When AlO(NO3) (I-4) is calculated with HSE, the calculated direct gap E$_{g}$^dir is 5.80 eV. We ran HSE on K$_{4}$AgTeS$_{2}$ (C2, monoclinic) and found that its calculated direct gap E$_{g}$^dir is 2.76 eV and its calculated band gap with SOC is 2.57 eV. We ran r²SCAN on the barium magnesium oxide BaMg$_{3}$O$_{4}$ (P2$_{1}$/m, monoclinic) and found that its calculated direct gap E$_{g}$^dir is 2.32 eV. In experiments on HoVO4 (I41/amd), the band gap is 3.79 eV (optical absorption). When zircon-type holmium orthovanadate is calculated with HSE (remark: 4f levels left out), the calculated direct gap E$_{g}$^dir is 4.48 eV. We ran HSE on hafnium disulfide (HfS$_{2}$) (P6$_{3}$/mmc, hexagonal) and found that its calculated direct gap E$_{g}$^dir is 1.78 eV. When aluminum phosphate (AlPO$_{4}$) (P2$_{1}$, monoclinic) is calculated with HSE, the calculated direct gap E$_{g}$^dir is 7.44 eV. We ran HSE on ScF3 (P-31c) and found that its calculated direct gap E$_{g}$^dir is 9.14 eV. We ran r²SCAN+rVV10 on the tin sulfide Sn$_{3}$S$_{5}$ (P2$_{1}$/m, monoclinic) and found that its calculated direct gap E$_{g}$^dir is 0.89 eV. When CuCd$_{3}$(O$_{2}$)$_{4}$ (P-1, triclinic) is calculated with r²SCAN+U, the calculated direct gap E$_{g}$^dir is 0.44 eV. We ran r²SCAN on the barium bismuth copper fluoride BaBiCuF$_{7}$ (P2/c, monoclinic) and found that its calculated direct gap E$_{g}$^dir is 1.71 eV. When Al0.8In0.2N (alloy, P63mc) is measured, the band gap is 4.44 eV (film, in the basal plane, 300 K, spectroscopic ellipsometry). We ran HSE on the indium aluminum nitride InAl$_{4}$N$_{5}$ (Cc, monoclinic) and found that its calculated direct gap E$_{g}$^dir is 4.13 eV and its density is 4.32 g/cm3. When Ca3AsN (Pnma) is calculated with HSE, the calculated direct gap E$_{g}$^dir is 1.70 eV and the calculated band gap with SOC is 1.66 eV. We ran HSE on Cu$_{3}$PSe$_{2}$S$_{2}$ (Pmn2$_{1}$, orthorhombic) and found that its calculated direct gap E$_{g}$^dir is 1.61 eV. We ran HSE on MoSi$_{2}$O$_{6}$ (C2/m, monoclinic) and found that its calculated direct gap E$_{g}$^dir is 1.62 eV. We ran HSE on NaRuAlH6 (F-43m) and found that its calculated direct gap E$_{g}$^dir is 1.91 eV. When In$_{4}$(C$_{4}$H$_{10}$S)F$_{12}$·H$_{2}$O (P1, triclinic) is calculated with HSE, the calculated direct gap E$_{g}$^dir is 3.84 eV and the calculated band gap with SOC is 3.84 eV. We ran r²SCANh on Mg3W2H18 (R-3c) and found that its calculated direct gap E$_{g}$^dir is 5.42 eV, its density is 4.05 g/cm3 and its energy relative to competing phases is -4 meV per atom. We ran r²SCAN on the scandium aluminum nitride ScAl$_{2}$N$_{3}$ (I4cm, tetragonal) and found that its calculated direct gap E$_{g}$^dir is 2.86 eV. When the potassium thallium bismuth fluoride KTlBiF$_{6}$ (Cmmm, orthorhombic) is calculated with HSE, the calculated direct gap E$_{g}$^dir is 3.46 eV and the calculated band gap with SOC is 3.23 eV. We ran HSE on MnInGaAlO$_{6}$ (P3m1, trigonal) and found that its calculated direct gap E$_{g}$^dir is 2.18 eV, its density is 5.73 g/cm3 and its energy relative to competing phases is 98 meV per atom. We ran HSE on ZnGe$_{2}$(NH$_{3}$)$_{2}$(CH$_{3}$)$_{2}$SeS$_{3}$ (P1, triclinic) and found that its calculated direct gap E$_{g}$^dir is 3.63 eV, its density is 1.64 g/cm3 and its energy relative to competing phases is 17 meV per atom. When BaAl2ZrO6 (C2/c) is calculated with r²SCAN, the calculated direct gap E$_{g}$^dir is 5.61 eV. We ran r²SCAN+rVV10 on LaHfSbO$_{6}$ (Pna2$_{1}$, orthorhombic) and found that its calculated direct gap E$_{g}$^dir is 4.35 eV. We ran r²SCANh on Au2NbSbO6 (C2/m) and found that its calculated direct gap E$_{g}$^dir is 2.42 eV, its density is 7.97 g/cm3 and its energy relative to competing phases is 71 meV per atom.